According to rev-vdW-DF2, β-BiI (space group C2/m) ((100) in-plane biaxial strain of +3.6%) has a hole mass (harmonic mean over directions) of 0.255 m_e.

According to DFT (PBE), a freestanding sheet of Nb2Se3Te has a density of states within about 0.2 eV of the Fermi level of 0.883 states/eV per atom.

At the DFT (r2SCAN) level, orthorhombic C3Hf2N2NbZr2 (space group Imm2) ((100)-plane biaxial strain: -4.5%, cell clamped out of plane) shows a density of states within about 0.2 eV of the Fermi level of 0.224 states/eV per atom, an energy relative to the unstrained cell of 113.7 meV/atom and a mean in-plane stress, positive in tension of -37.05 GPa.

According to DFT (PBEsol), rhombohedral Cd3SeTe3Zn (space group R3m) (at a pressure of 1 GPa) has a hole mass (harmonic mean over directions) of 0.149 m_e.

As measured, unstrained OZn (P63mc) has a band gap of 3.4 eV. According to PW91, B4 OZn ((0001) in-plane biaxial strain of -0.75%) has a computed band gap of 0.96 eV.

According to DFT (PBEsol), cubic O6Sr2TiZr (space group Fm-3m) ((111) in-plane biaxial strain of -2%) has a volume of 12.6 Å³ per atom.

At the hybrid DFT (HSE06) level, tetragonal CdPb2Sn3Te6 (space group P4/mmm) (-0.5% [110] uniaxial strain) shows a computed band gap of 0.00 eV.

Experiment gives AlCMn3 (Pm-3m) a = 3.869 Å (powder, X-ray diffraction). According to DFT (PBE), cubic AlCMn3 (space group Pm-3m) (ferromagnetic order) has a lattice constant a of 3.808 Å, a density of 6.129 g/cm³ and a mean distance to the nearest neighbour of 2.062 Å.

According to PET-MAD-S 1.6 (machine-learned potential), cubic Ag2InSn (space group Fm-3m) (at a pressure of 12 GPa) has a volume of 18.5 Å³ per atom.

At the PET-MAD-S 1.6+D3(BJ) (machine-learned potential) level, CdI2-type MgBr2 (space group P-3m1) (-1% biaxial strain in the (0001) plane) shows an energy relative to the unstrained cell of 1.123 meV/atom and a mean in-plane stress, positive in tension of -0.710 GPa.

At the optB86b-vdW level, a freestanding sheet of SbScSe2Te (remark: doubtful) shows an electron affinity of 4.83 eV.

According to DFT (PBE), rhombohedral GeSn (space group R-3m) (+0.75% [11-20] uniaxial strain) has a density of states within about 0.2 eV of the Fermi level of 0.059 states/eV per atom, an energy relative to the unstrained cell of 0.333 meV/atom and a uniaxial stress, positive in tension of 0.539 GPa.

At the DFT (PBE) level, β-BiKP2Se6 shows a formation energy of -0.41 eV per atom.

At the GLLB-SC level, pyrochlore AgO3Ta ((110) in-plane biaxial strain of +2.4%) shows a computed smallest direct gap of 2.946 eV.

At the PBEsol+D3(BJ) level, tetragonal Cd2SeTe (space group P-4m2) ((001) in-plane biaxial strain of -1.5%) (remark: without LO-TO splitting) shows a highest zone-center phonon frequency of 192 cm⁻¹.

At the DFT-LDA level, monoclinic C2MoSe2Te (space group P2/m) shows a density of states within about 0.2 eV of the Fermi level of 0.326 states/eV per atom.

According to vdW-DF-cx, rocksalt HfN (space group Fm-3m) has a density of states within about 0.2 eV of the Fermi level of 0.299 states/eV per atom and a mean Fermi velocity of 11.12 10⁵ m/s.

At the DFT (PBEsol) level, orthorhombic O8Si3Sn (space group Immm) ((010) in-plane biaxial strain of +1.5%) shows a computed smallest direct gap of 3.179 eV.

At the DFT (PBEsol) level, orthorhombic HfO4V (space group Cmmm) (+0.8% [100] uniaxial strain) shows a volume of 11.1 Å³ per atom.

At the DFT (PBE) level, a freestanding sheet of HfSe2Te2Zr shows a density of states within about 0.2 eV of the Fermi level of 0.215 states/eV per atom.

According to DFT (PBEsol), cubic LiO6RbTa2 (space group Fm-3m) (at a pressure of 5 GPa) has a volume of 12.3 Å³ per atom.

At the hybrid DFT (HSE06) level, rhombohedral CdPbSTe (space group R3m) (with the lattice vectors of CdSnSTe) shows a computed smallest direct gap of 1.484 eV.

According to GW (G0W0 from PBE), orthorhombic O4SiTi (space group Cmmm) has a computed smallest direct gap of 2.770 eV.

According to MS2, tetragonal Pb4SSe3 (space group P4/mmm) has a computed band gap of 0.37 eV.